Calculations on HfZrO4 in P-4m2 (+0.8% biaxial strain in the (110) plane) with DFT (PBEsol) yield a relative change in the (110) interplanar spacing of -0.329 %.
Calculations on LaAg2 in No. 74 with DFT (r2SCAN) yield a formation energy from the elements of -0.31 eV per atom.
Calculations on LiAgCS3 in No. 9 with LAK (remark: doubtful: it includes the strain energy of another functional's geometry) yield a formation energy from the elements of -0.33 eV per atom.
With DFT (PBEsol), we obtain for AuLi2AsO4 in No. 111 a volume per atom of 12.2 Å^3/atom.
With SevenNet-0 (machine-learned potential), we obtain for BaPb2Ti3O9 in No. 65 a formation energy from the elements of -2.59 eV per atom.
With PET-OMat-S (machine-learned potential), we obtain for Ti2PdNiSi4 in No. 6 (3 GPa) a volume per atom of 14.0 Å^3/atom.
With DFT (r2SCAN), we obtain for VTiGe2Si2 in No. 22 (remark: doubtful: it includes the strain energy of another functional's geometry) a formation energy from the elements of -0.32 eV per atom.
Calculations on defect chalcopyrite HgAl2S4 (lattice parameters set to HgGa2S4 values) with AM05 (remark: doubtful) yield a harmonic average of the effective mass of holes over crystal directions of 1.629 m_0.
Calculations on ordered Mg0.5Zn0.5O in No. 156 ((0001)-plane biaxial strain: -1.5%) with rigid-ion Morse (force field) yield a volume per atom of 11.7 Å^3/atom.
Calculations on 8H-ZnS in P63mc (-3% biaxial strain in the (0001) plane) with DFT (PBE) yield a volume per atom of 19.3 Å^3/atom. As measured, unstrained ZnS (8-layer polytype, P63mc) has a volume of 19.71 Å³/atom (diffraction).
With DFT-LDA, we obtain for ZrTe2 in No. 164 a DOS within ~0.2 eV of E_F of 0.332 states/eV per atom and an avg. Fermi velocity v_F of 5.382 10⁵ m/s.
Calculations on SbAuPdSn in P3m1 with DFT (PBEsol) yield a ρ_0λ within the basal plane of 10.28 10⁻¹⁶ Ω m² and a (ρλ)_c of 15.52 10⁻¹⁶ Ω m².
Calculations on zinc-blende GaSb with DFT (PBEsol) yield a unit-cell edge length a of 6.112 Å, a D_calc of 5.571 g/cm3, a mean nearest-neighbour distance of 2.647 Å, a d_min(Sb–first shell) of 2.647 Å and a longest Sb–neighbour distance in the first coordination sphere of 2.647 Å. In the lab, GaSb (F-43m) shows a = 6.095 Å (zincblende) and a density of 5.619 g/cm³ (single crystal, 293 K).
Calculations on ordered W0.25Mo0.75N in No. 42 (uniaxial strain ∥ [010]: +1.6%) with PET-MAD-S 1.6 (machine-learned potential) yield a volume per atom of 10.2 Å^3/atom.
With DFT (PBE), we obtain for W2ZrC3 in P-3m1 a volume per atom of 11.2 Å^3/atom.
Calculations on Hg3CdS2Te2 in No. 123 with DFT (PBE) yield a DOS within ~0.2 eV of E_F of 0.508 states/eV per atom.